{"compound": "orthorhombic Pd2Ni3W", "space_group": "No. 65", "method": "r2SCAN meta-GGA", "absorptive part ε_2 of the interband dielectric function averaged from 800 to 2500 nm": 59}
{"compound": "Sr2TmSbO6", "space_group": "P21/c", "method": "r2SCAN shifted to the HSE06 gap", "remark": "4f levels left out", "direct absorption edge (α = 1 μm⁻¹) [eV]": 6.09, "computed energy difference ΔE (absorption onset minus band gap) [eV]": 0.40, "direct absorption edge (α = 10 μm⁻¹) [eV]": 6.50, "α_direct at λ = 589 nm [per μm]": 0.00, "photovoltaic efficiency limit of a 0.5 μm film from direct optical transitions [%]": 0.0}
{"compound": "CaLaY2In4", "space_group": "R-3m", "method": "r2SCAN meta-GGA", "average Bader charge of Ca [e]": 1.31, "average Bader charge of La [e]": 1.16, "average Bader charge of Y [e]": 1.44, "average Bader charge of In [e]": -1.34}
{"compound": "Ce(NH3)3Cl3", "space_group": "P-1", "method": "r2SCAN+rVV10", "net magnetization [μB/atom]": 0.06}
{"compound": "ω-niobium metal", "measured": "Nb (Im-3m): volume 18.56 Å³/atom (diffraction)", "method": "r2SCAN meta-GGA", "average volume per atom [Å³ per atom]": 18.4}
{"compound": "YPtCu", "space_group": "P-6m2", "method": "r2SCAN meta-GGA", "colour parameter L*": 78, "CIELAB red-green coordinate a*": -1, "b* coordinate in CIELAB colour space": 1, "C* (CIELAB color)": 1}
{"compound": "Y6SnTe3Se2", "space_group": "C2/m", "method": "r2SCAN+rVV10", "elastic modulus c44 [GPa]": 58.0, "elastic modulus c55 [GPa]": 58.2, "elastic modulus c66 [GPa]": 40.8, "elastic modulus c15 [GPa]": -25.3, "elastic modulus c25 [GPa]": 24.8, "elastic modulus c35 [GPa]": -0.1}
{"compound": "rhombohedral Y3LaSr3Te8", "space_group": "No. 166", "method": "r2SCAN+rVV10", "bare Drude plasma energy [eV]": 2.87, "lowest of the three principal unscreened plasma energies [eV]": 2.59, "lowest bulk plasmon energy [eV]": 1.17, "width Δ(ħω) of the transparency band above the plasmon [eV]": 1.21, "fraction of incident sunlight absorbed by an opaque specimen [%]": 72, "daylight transmission at 10 nm thickness [%]": 79}
{"compound": "TlSbP2Se6", "space_group": "P21", "method": "r2SCAN + spin-orbit coupling", "spin splitting of the valence band [meV]": 15, "valence-band spin-splitting strength α_v [eV Å]": 0.18, "magnitude of the conduction-band spin splitting [meV]": 140, "linear spin-splitting coefficient of the conduction band [eV Å]": 1.1}
{"compound": "orthorhombic SnLa2N", "space_group": "No. 66", "method": "r2SCAN+rVV10", "colour parameter L*": 67, "CIELAB red-green coordinate a*": 0.00, "b* coordinate in CIELAB colour space": 4, "C* (CIELAB color)": 4}
{"compound": "orthorhombic Al2GaAg5", "space_group": "No. 71", "method": "r2SCAN meta-GGA", "average Bader charge of Ag [e]": -0.30, "average Bader charge of Ga [e]": -0.24, "average Bader charge of Al [e]": 0.87}
{"compound": "C7H4AgNO5", "space_group": "P21/c", "method": "r2SCAN+rVV10", "electric field gradient V_zz at Ag [×10²¹ V/m²]": -12.1, "silver electric field gradient (EFG) asymmetry parameter": 0.62, "electric field gradient V_zz at N [×10²¹ V/m²]": -2.28, "nitrogen electric field gradient (EFG) asymmetry parameter": 0.01, "N quadrupolar coupling magnitude [MHz]": 1.13, "highest N NQR frequency [MHz]": 0.850}
{"compound": "hexagonal Sn2Al3AuLa3", "space_group": "No. 189", "method": "r2SCAN meta-GGA", "La 5d orbital occupancy per atom": 2.3, "La 5d-band center vs. E_F (occupied states) [eV]": -2.27, "La 4f orbital occupancy per atom": 0.2, "La 4f-band center vs. E_F (occupied states) [eV]": -1.71, "Au 5d orbital occupancy per atom": 9.5, "Au 5d-band center vs. E_F (occupied states) [eV]": -5.55}
{"compound": "rhombohedral TaInMg2O6", "space_group": "No. 146", "method": "r2SCAN meta-GGA", "nearest-neighbour Ta–O distance [Å]": 1.94, "nearest-neighbour Mg–O distance [Å]": 2.01, "nearest-neighbour In–O distance [Å]": 2.09}
{"compound": "triclinic C16H20MnN10O4S2", "space_group": "No. 2", "method": "r2SCAN+rVV10 shifted to the HSE06 gap", "direct absorption edge (α = 1 μm⁻¹) [eV]": 4.43, "computed energy difference ΔE (absorption onset minus band gap) [eV]": 1.11, "direct absorption edge (α = 10 μm⁻¹) [eV]": 4.52, "α_direct at λ = 589 nm [per μm]": 0.00, "photovoltaic efficiency limit of a 0.5 μm film from direct optical transitions [%]": 0.2}
{"compound": "orthorhombic Ga9Pt2Ho3", "space_group": "No. 71", "method": "r2SCAN meta-GGA", "Fermi-level DOS projected onto Ho 5d orbitals (per eV per Ho atom)": 0.50, "Fermi-level DOS projected onto Pt 5d orbitals (per eV per Pt atom)": 0.17, "Fermi-level DOS projected onto Ga 4s orbitals (per eV per Ga atom)": 0.034, "Fermi-level DOS projected onto Ga 4p orbitals (per eV per Ga atom)": 0.16}
{"compound": "rhombohedral Pd3Te2", "space_group": "No. 155", "method": "r2SCAN meta-GGA", "remark": "metallic, and in good metals electrons carry most of the heat", "electronic thermal conductivity LσT at room temperature (Wiedemann–Franz) [W/(m·K)]": 40, "B/G ratio": 2.62, "longitudinal sound velocity v_L [km s⁻¹]": 3.84, "speed of sound (transverse waves) [km s⁻¹]": 1.93, "average acoustic velocity [km s⁻¹]": 2.16, "Debye temp. [K]": 232, "lower limit of lattice thermal conductivity [W/(m·K)]": 0.55}
{"compound": "C4H9CdCl3N2O", "space_group": "P21/c", "method": "r2SCAN+rVV10", "B/G ratio": 2.33, "longitudinal sound velocity v_L [km s⁻¹]": 3.30, "speed of sound (transverse waves) [km s⁻¹]": 1.73, "average acoustic velocity [km s⁻¹]": 1.93, "Debye temp. [K]": 252, "lower limit of lattice thermal conductivity [W/(m·K)]": 0.72}
{"compound": "CaIr2Ga2", "space_group": "I4/mmm", "method": "r2SCAN meta-GGA", "optical reflectivity R at 450 nm [%]": 57, "optical reflectivity R at 550 nm [%]": 60, "optical reflectivity R at 633 nm [%]": 60, "optical reflectivity R at 650 nm [%]": 59}
{"compound": "orthorhombic NpTlSbO6", "space_group": "No. 74", "method": "r2SCAN+U", "O 2p orbital occupancy per atom": 4.7, "O 2p-band center vs. VBM (occupied states) [eV]": -2.20}
{"compound": "trigonal WAl2Sr3O9", "space_group": "No. 164", "method": "r2SCAN meta-GGA", "average volume per atom [Å³ per atom]": 11.4}
{"compound": "monoclinic RhPtO4", "space_group": "No. 10", "method": "r2SCAN meta-GGA", "bulk modulus K [GPa]": 230}
{"compound": "orthorhombic AlNbTi4", "space_group": "No. 63", "method": "r2SCAN meta-GGA", "Ti 3d orbital occupancy per atom": 3.0, "Ti 3d-band center vs. E_F (occupied states) [eV]": -1.33, "Nb 4d orbital occupancy per atom": 4.4, "Nb 4d-band center vs. E_F (occupied states) [eV]": -1.74, "Al 3p orbital occupancy per atom": 2.6, "Al 3p-band center vs. E_F (occupied states) [eV]": -2.49}
{"compound": "monoclinic Bi2SnK2", "space_group": "No. 12", "method": "r2SCAN+rVV10", "average Bader charge of K [e]": 0.75, "average Bader charge of Sn [e]": -0.13, "average Bader charge of Bi [e]": -0.68}
{"compound": "orthorhombic MgY3", "space_group": "No. 71", "method": "r2SCAN meta-GGA", "real dielectric function ε_1(633 nm)": -1.4, "ε_2 at 633 nm": 22}
{"compound": "hexagonal Al6ScY", "space_group": "No. 187", "method": "r2SCAN meta-GGA", "remark": "metallic, and in good metals electrons carry most of the heat", "electronic thermal conductivity LσT at room temperature (Wiedemann–Franz) [W/(m·K)]": 42, "B/G ratio": 1.66, "longitudinal sound velocity v_L [km s⁻¹]": 6.56, "speed of sound (transverse waves) [km s⁻¹]": 3.80, "average acoustic velocity [km s⁻¹]": 4.21, "Debye temp. [K]": 475, "lower limit of lattice thermal conductivity [W/(m·K)]": 1.1}
{"compound": "trigonal RhAgSrF6", "space_group": "No. 149", "method": "r2SCAN meta-GGA", "electric field gradient V_zz at Ag [×10²¹ V/m²]": 4.86, "silver electric field gradient (EFG) asymmetry parameter": 0.00, "electric field gradient V_zz at Sr [×10²¹ V/m²]": 1.15, "strontium electric field gradient (EFG) asymmetry parameter": 0.00, "Sr quadrupolar coupling magnitude [MHz]": 8.47, "highest Sr NQR frequency [MHz]": 1.41}
{"compound": "orthorhombic IrMgLa", "space_group": "No. 62", "method": "r2SCAN meta-GGA", "absorptive part ε_2 of the interband dielectric function averaged from 800 to 2500 nm": 37}
{"compound": "W4BeB3", "space_group": "Pmm2", "method": "r2SCAN meta-GGA", "density of states at the Fermi energy including spin-orbit interaction [per eV per atom]": 0.35, "cohesive energy per atom with spin-orbit coupling (SOC) [eV/atom]": 6.95}
{"compound": "ThPuO4", "space_group": "R-3m", "method": "r2SCAN meta-GGA", "effective mass of electrons in the (001) plane [m₀]": 5.3}
{"compound": "monoclinic CuRhY2", "space_group": "No. 11", "method": "r2SCAN meta-GGA", "Y 4d orbital occupancy per atom": 2.0, "Y 4d-band center vs. E_F (occupied states) [eV]": -2.11, "Rh 4d orbital occupancy per atom": 8.5, "Rh 4d-band center vs. E_F (occupied states) [eV]": -2.41, "Cu 3d orbital occupancy per atom": 9.7, "Cu 3d-band center vs. E_F (occupied states) [eV]": -3.31}
{"compound": "monoclinic NiCu2SiO5", "space_group": "No. 12", "method": "r2SCAN+U", "mean local plus induced spin moment per Ni atom [μ_B]": 2}